Formula, Symmetry, System, experiment, Functional, Remark, Result
tetragonal Ag2PbTe4Zn, I-4, -, -, rev-vdW-DF2, doubtful: it includes the strain energy of another functional's geometry, energy of formation -0.10 eV per atom
orthorhombic Br3Cl3Cs2Li4, I222, -, -, HISS+SOC, -, shear modulus (Hill average) 9.60 GPa; Young's modulus (Hill average) 24.85 GPa; highest zone-centre vibration of the computed cell 385.4 cm⁻¹; energy of mixing from CsLi2Br3 and CsLi2Cl3 in the P-4m2 structure 4.309 meV/atom; Poisson's ratio (Hill average) 0.294; longitudinal speed of sound in a polycrystal 3.197 km/s
monoclinic Ga2In2SSe2Te, Cm, -, -, r2SCAN+D3(BJ), -, volume 27.7 Å³ per atom
KInC2O6, R-3, "+1.6% biaxial strain in the (0001) plane, other dimensions held", -, r2SCAN meta-GGA, -, "energy relative to the unstrained cell 3.472 meV/atom; mean in-plane stress, positive in tension 2.554 GPa"
tetragonal B2TaW2, P4/mbm, -, -, MS1, -, density of states within about 0.2 eV of the Fermi level 0.465 states/eV per atom
Sr2SnO2SeS, Cm, "+1% biaxial strain in the (100) plane, other dimensions held", -, r2SCAN meta-GGA, -, static permittivity 19.2
black phosphorus (P), -, +4.5% shear strain between [100] and [001], "unstrained P (orthorhombic A17 black phosphorus, Cmce): highest zone-centre phonon 467 cm⁻¹ (Raman)", r2SCAN+D3(BJ), without LO-TO splitting, top optical phonon 486 cm⁻¹
monoclinic Cu2Ga2SSe3, C2, -, -, PET-OMAD-S (machine-learned potential), -, volume 20.6 Å³ per atom
Al2GaN3, P-3m1, -, -, PET-OMAD-S (machine-learned potential), -, bulk modulus 265 GPa
tetragonal AlNTi3, P4/mbm, on the lattice of Ti3GaN, -, r2SCAN meta-GGA, -, density of states within about 0.4 eV of the Fermi level 0.721 states/eV per atom
CaLiScIn, F-43m, -, -, HSE06 hybrid DFT, -, elastic constant C44 41.10 GPa; Poisson's ratio (Hill average) 0.212; longitudinal speed of sound in a polycrystal 4.887 km/s; transverse speed of sound in a polycrystal 2.953 km/s; elastic Debye temperature 333.3 K
CaPt3P, I4mm, -, -, rev-vdW-DF2, -, energy of formation -0.85 eV per atom